Computed values

CSi5 (I-4m2), at a pressure of 5 GPa / r2SCAN / cell parameter a: 3.530 Å / unit-cell edge length c: 15.24 Å / density ρ: 2.666 g/cm³ / mean nearest-neighbour distance: 2.137 Å / d_min(Si–first shell): 2.017 Å / d_max from Si to its first coordination shell: 2.269 Å
NaIn3P2Te2 (P-4m2), -1% biaxial strain in the (001) plane / HSE06 / cell parameter a: 4.267 Å / unit-cell edge length c: 13.63 Å / density ρ: 4.581 g/cm³ / mean nearest-neighbour distance: 2.681 Å / d_min(Te–first shell): 2.767 Å / d_max from Te to its first coordination shell: 3.045 Å
GeHfO8Ti2 (C2/m) / r2SCAN / cell parameter a: 9.149 Å / b: 6.040 Å / unit-cell edge length c: 4.619 Å / density ρ: 6.178 g/cm³ / mean nearest-neighbour distance: 1.930 Å / interaxial angle β in the conventional cell: 90.45 deg
Ba4I2STe (P2/m) / r2SCAN / cell parameter a: 8.364 Å / b: 4.788 Å / unit-cell edge length c: 8.557 Å / density ρ: 4.926 g/cm³ / mean nearest-neighbour distance: 3.316 Å / interaxial angle β in the conventional cell: 108.7 deg
rock-salt OSr (Fm-3m), at a pressure of 4 GPa / PBEsol / cell parameter a: 5.068 Å / density ρ: 5.288 g/cm³ / mean nearest-neighbour distance: 2.534 Å / d_min(Sr–first shell): 2.534 Å / d_max from Sr to its first coordination shell: 2.534 Å / ΔV/V_0: -3.824 %; vs measured: OSr (cubic, Fm-3m) at ambient pressure: a = 5.16 Å; OSr (rock salt, Fm-3m) at ambient pressure: density 4.99 g/cm³ (300 K, X-ray density)
ordered PbSe0.5Te0.5 (Pmm2) / r2SCAN / cell parameter a: 4.490 Å / b: 6.367 Å / unit-cell edge length c: 4.583 Å / density ρ: 7.870 g/cm³ / mean nearest-neighbour distance: 3.068 Å
AuBa4C2NaO10 (I-42m), at a pressure of 12 GPa / r2SCAN / cell parameter a: 5.730 Å / unit-cell edge length c: 14.67 Å / density ρ: 6.575 g/cm³ / mean nearest-neighbour distance: 1.821 Å / mean bond length between the Au site and its 4 nearest neighbours: 1.952 Å
ordered Hg0.5Zn0.5Se (P-4m2), at a pressure of 6 GPa / r2SCAN / cell parameter a: 4.039 Å / unit-cell edge length c: 5.847 Å / density ρ: 7.381 g/cm³ / mean nearest-neighbour distance: 2.448 Å / d_min(Se–first shell): 2.399 Å / d_max from Se to its first coordination shell: 2.594 Å
Bi2Ge2S5 (P-3m1) / r²SCAN+rVV10 / cell parameter a: 3.924 Å / unit-cell edge length c: 15.66 Å / density ρ: 5.753 g/cm³ / mean nearest-neighbour distance: 2.711 Å
PtRuW2 (Pmmm) / r2SCAN / cell parameter a: 2.768 Å / b: 3.918 Å / unit-cell edge length c: 5.531 Å / density ρ: 18.38 g/cm³ / mean nearest-neighbour distance: 2.680 Å
O6Ru2Sr (P-31m), -4.5% (0001) biaxial strain / r2SCAN / cell parameter a: 5.021 Å / unit-cell edge length c: 5.465 Å / density ρ: 5.368 g/cm³ / mean nearest-neighbour distance: 1.979 Å / d_min(O–first shell): 1.914 Å / d_max from O to its first coordination shell: 1.914 Å; vs measured: unstrained O6Ru2Sr (P-31m): a = 5.201, c = 5.23 Å (293 K, X-ray powder diffraction)
SrCaRh4Sn4 (Cmmm) / r2SCAN / cell parameter a: 6.235 Å / b: 11.41 Å / unit-cell edge length c: 6.232 Å / density ρ: 7.596 g/cm³ / mean nearest-neighbour distance: 2.763 Å / d_min(Sn–first shell): 2.591 Å